Simulation summary

formula & symmetry & system & theory & calculated band gap [eV] & observed \\
\hline
AgCuGeSe3 & Cc & - & HSE06 & 0.6 & - \\
LaMoO4 & P2_1/c & - & HSE06 & 2.1 & - \\
Ba3TaSb3O & Pnma & - & HSE06 & 1.3 & - \\
ZrO2 & P42/nmc & - & an optimally tuned hybrid with spin-orbit coupling & 6.2 & band gap = 5.8 eV (tetragonal) \\
ordered Cd0.25Zn0.75O & P3m1 & - & r2SCANh & 1.4 & Cd0.25Zn0.75O (alloy, P63mc): band gap = 2.46 eV (film, near-band-edge luminescence) \\
12R-Ba4CeMn3O12 & - & - & r2SCAN+U & 2.5 & - \\
monoclinic Y2MoO6 & - & - & HSE06 & 3.6 & - \\
CdBeS2 & I-42d & - & HSE06 with spin-orbit coupling & 3.5 & - \\
CaAg2SiSe4 & I222 & - & r2SCAN+rVV10 & 0.3 & - \\
Bi4As2Se3 & P-3m1 & - & evGW0 & 0.8 & - \\
ordered In0.75Al0.25P & P-43m & start: r²SCAN & GW (G0W0@r2SCAN) & 2.1 & In0.75Al0.25P (alloy, P63mc): band gap = 2.05 eV (nanostructure, 300 K, cathodoluminescence) \\
Tl4GeS4 & Cc & - & DD-r2SCANH with spin-orbit coupling & 2.4 & Tl4GeS4 (phase not stated): band gap = 2.1 eV \\
CFTSe (Cu2FeSnSe4) & I-42m & - & r2SCAN & 0.3 & Cu2FeSnSe4 (I-42m): band gap = 1.1 eV (film, optical transmission) \\
CuVO3 & C2/c & - & HSE06 & 1.9 & - \\
AgCd2GaS4 & Pmn2_1 & - & HSE06 & 2.2 & band gap = 2.15 eV (300 K) \\
GaAl2N3 & Cmc2_1 & - & DD-r2SCANH with spin-orbit coupling & 5.6 & GaAl2N3 (alloy, P63mc): band gap = 4.87 eV (film, optical transmittance and reflectance) \\
K4MgF6 & R-3c & - & r2SCAN+rVV10 & 7.0 & - \\
Na3Mn2Cl8 & P-1 & - & r2SCAN+U+rVV10 & 0.0 & - \\
Cd2GeSe4 & I-4 & - & r2SCAN+rVV10 & 1.4 & - \\
digallium pentatelluride (Ga2Te5) & I4/m & - & HSE06 & 1.5 & Ga2Te5 (I4/m): smallest direct gap = 1.36 eV (film, optical absorption corrected for scattering) \\
ZnBeSi2N4 & Pc & start: r²SCAN & GW (G0W0@r2SCAN) & 6.5 & - \\
CaGa2Al2 & I4/mmm & - & r2SCAN & 0.0 & - \\
YAl7N8 & Cm & - & HSE06 & 4.5 & - \\
MgF2 & Pbcn & - & r2SCAN & 8.3 & MgF2 (P42/mnm): band gap = 12.4 eV (reflectance) \\
SiS & Cmcm & - & HSE06 & 0.9 & - \\
Ca3Ag6Sn5 & Immm & - & r2SCAN+rVV10 & 0.0 & - \\
zirconium nitride fluoride (ZrNF) & P2_1/c & - & DD-r2SCANH with spin-orbit coupling & 3.8 & - \\
Ca2PdH4 & Pnma & - & HSEsol & 2.4 & - \\
chalcopyrite silver thiogallate & I-42d & - & r2SCAN+rVV10 & 1.6 & band gap = 2.75 eV (chalcopyrite) \\
Th6Mn23-type Lu6Fe23 & Fm-3m & - & r2SCAN & 0.0 & - \\
Y4MgS7 & Cm & - & HSE06 & 1.8 & - \\
Mn2AlB2 MAB phase & Cmmm & - & PBEsol & 0.0 & band gap = 0 eV (metallic, no gap) \\